Simulation summary

| formula | symmetry | system | measured | method | result |
|---|---|---|---|---|---|
| HgF₂ | I4₁/amd | - | HgF2 (Fm-3m): cohesive energy 2.25 eV per atom (heats of formation) | r²SCAN | density 6.91 g/cm³; energy above the convex hull of competing phases 91 meV atom⁻¹; cohesion energy 2.26 eV per atom |
| Ba3C2Te2 | P-3m1 | - | - | r²SCAN | cell volume per atom 35.0 A^3/atom |
| trigonal Mg₃As₂ | - | - | - | PBEsol's bands and phonons, by Fröhlich's formula | Fröhlich α (greater of the electron and hole values) 0.6 |
| Cs3CoS3 | Cmcm | - | - | r²SCAN | net magnetic moment μ 0.00 μB per atom |
| SrPtGe | Pnma | - | - | GGA-PBE | calculated band gap 0.00 eV |
| AlP | Aem2 | - | AlP (phase not stated): smallest direct gap 3.62 eV (77 K) | HSE | calculated lowest direct bandgap 3.22 eV |
| LaCuGa | Pnma | - | - | LDA | net magnetic moment μ 0.00 μB per atom |
| PbGeF₈ | R3̄ | - | - | r²SCAN | E_f -2.29 eV per atom |
| Ta₂CCl₂ | P6₃/mmc | - | - | r2SCAN+rVV10 | cell volume per atom 15.8 A^3/atom |
| Sr₂ZrReO₆ | P2₁/c | transition: Néel | - | r2SCAN fit to orders | Curie–Weiss temperature Θ_CW from exchange parameters fitted to magnetic orderings -552 K |
| EuNi₄B | P6/mmm | - | - | r²SCAN | compression modulus 151 GPa |
| Ni₆MnO₇ | R3̄m | - | - | r2SCAN+U | cell volume per atom 9.4 A^3/atom |
| Ba₂YNiO₆ | Fm3̄m | - | - | r2SCAN+U | cell volume per atom 13.8 A^3/atom |
| Li₃PdH₇ | R3m | - | - | r²SCAN | density 2.39 g/cm³ |
| NO2 | P21/m | - | NO2 (P21/c): volume 13.54 Å³/atom (228 K, diffraction) | r2SCAN+D4 | cell volume per atom 13.3 A^3/atom |
| LiYTeSe | R3m | - | - | HSE | net magnetic moment μ 0.00 μB per atom |
| Se | C2/c | - | Se (P3221): smallest direct gap 1.95 eV (at an unstated temperature) | HSE | calculated lowest direct bandgap 1.03 eV |
| NiInF₆ | P1̄ | - | - | r2SCAN+U | density 4.83 g/cm³; energy above the convex hull of competing phases 23 meV atom⁻¹ |
| KFeO₂ | P3₂21 | - | KFeO2 (Pbca): formation enthalpy -691 kJ/mol (298 K, thermochemical tables) | r2SCAN+U | E_f -1.76 eV per atom |
| half-Heusler LuNiBi | - | - | - | HSE | calculated band gap 0.21 eV |
| Cu2MgSnS4 | I-42m | - | - | derived from the RPA on formation and cohesion (on PBEsol's orbitals) | ΔE_f per S atom (RPA) -1.50 eV |
| Co(OH)F | Pmn2₁ | - | - | r2SCAN+U+rVV10 | E_f -1.63 eV per atom |
| LiLa2Al | Fm-3m | - | - | r²SCAN | cell volume per atom 28.4 A^3/atom |
| NaAlH₄ | P2₁/c | - | - | HSE | net magnetic moment μ 0.00 μB per atom |
| L21 Fe₂VAl | - | - | - | r²SCAN | compression modulus 239 GPa |
| AgAuF₆ | R3̄m | - | - | r²SCAN | density 6.61 g/cm³; energy above the convex hull of competing phases 48 meV atom⁻¹; cohesion energy 2.59 eV per atom |
| RbPdF6 | R-3 | - | - | r²SCAN | ΔE for F₂ release 0.35 eV per molecule; mass of F₂ liberated in step 1 per unit mass of starting material 6.2 % |
| Ba₂ScOsO₆ | P4/mmm | - | - | r²SCAN | maximum local magnetic moment 1.21 Bohr magnetons; magnetization 0.00 T; min(E_non-FM) − E_FM -189 meV per magnetic atom |
| CsCaBi | P4/nmm | - | - | HSEsol | net magnetic moment μ 0.00 μB per atom |
| Ti2MoTc | Fm-3m | - | - | r²SCAN | cell volume per atom 15.2 A^3/atom |
| Li3Ni2In3 | I-42d | - | - | r²SCAN | E_f -0.25 eV per atom |
| CsKP3 | Fmmm | - | - | HSEsol | E_f -0.49 eV per atom |